Computed values

Calculations on SnSeS (P2/m) with rVV10 yield a theoretical energy gap of 0.53 eV. Experiment gives SnSeS (alloy, P-3m1) a band gap of 1.59 eV (nanostructure, diffuse reflectance).
Calculations on SnSi2C3 (Cmc21) with HSE06 yield a theoretical energy gap of 3.41 eV.
Calculations on t-zirconia (100) (9.1 Å thin film) with HSEsol yield a theoretical energy gap of 4.33 eV. Experiment gives bulk ZrO2 (tetragonal, P42/nmc) a band gap of 5.8 eV.
With HSE06@PBE, we obtain for a 2D form of PbSnO2 (P21/m) (1L) a theoretical energy gap of 3.41 eV.
With LDA, we obtain for palladium (001) (5.9 Å thin film) a theoretical energy gap of 0.00 eV. Experiment gives bulk Pd (Fm-3m) a band gap of 0 eV (a metal, no gap).
With HSE06@PBE, we obtain for a 2D form of cadmium chloride (R-3m) (5 layers thick) a theoretical energy gap of 4.84 eV. As measured, bulk CdCl2 (R-3m) has a band gap of 6.4 eV (single crystal, near-normal-incidence reflectance).
Calculations on the (110) surface of gamma-CuI (F-43m) (19.0 Å film) with LDA yield a theoretical energy gap of 1.27 eV. In the lab, bulk CuI (F-43m) shows a band gap of 2.95 eV.
With PBE, we obtain for CuAu-type PtNi (110) (5.7 Å thin film) a theoretical energy gap of 0.00 eV. As measured, bulk Pt0.5Ni0.5 (alloy, disordered fcc, Fm-3m) has a band gap of 0 eV (a metal, no gap).
With HSE06@PBE, we obtain for the (100) surface of K2HgO2 (I4/mmm) (7.8 Å film) a theoretical energy gap of 2.75 eV.
With PBEsol, we obtain for cubic magnesium germanide (remark: doubtful: the gap is so narrow that the bands may be crossed or inverted) a theoretical energy gap of 0.06 eV. When it is measured, the band gap is 0.54 eV (antifluorite, 298 K, indirect).
With PBE, we obtain for a (11-20) slab of ZnSiCS (ca. 8 Å thick, in the ordered crystal's own setting, outermost S sites occupied by Se) a theoretical energy gap of 0.82 eV.
Calculations on the (0001) surface of hexagonal diamond Sn (P63/mmc) (11.4 Å film, hydrogen-capped) with LDA yield a theoretical energy gap of 0.00 eV. In experiments on bulk Sn (α), the band gap is 0.0 eV (0 K, direct).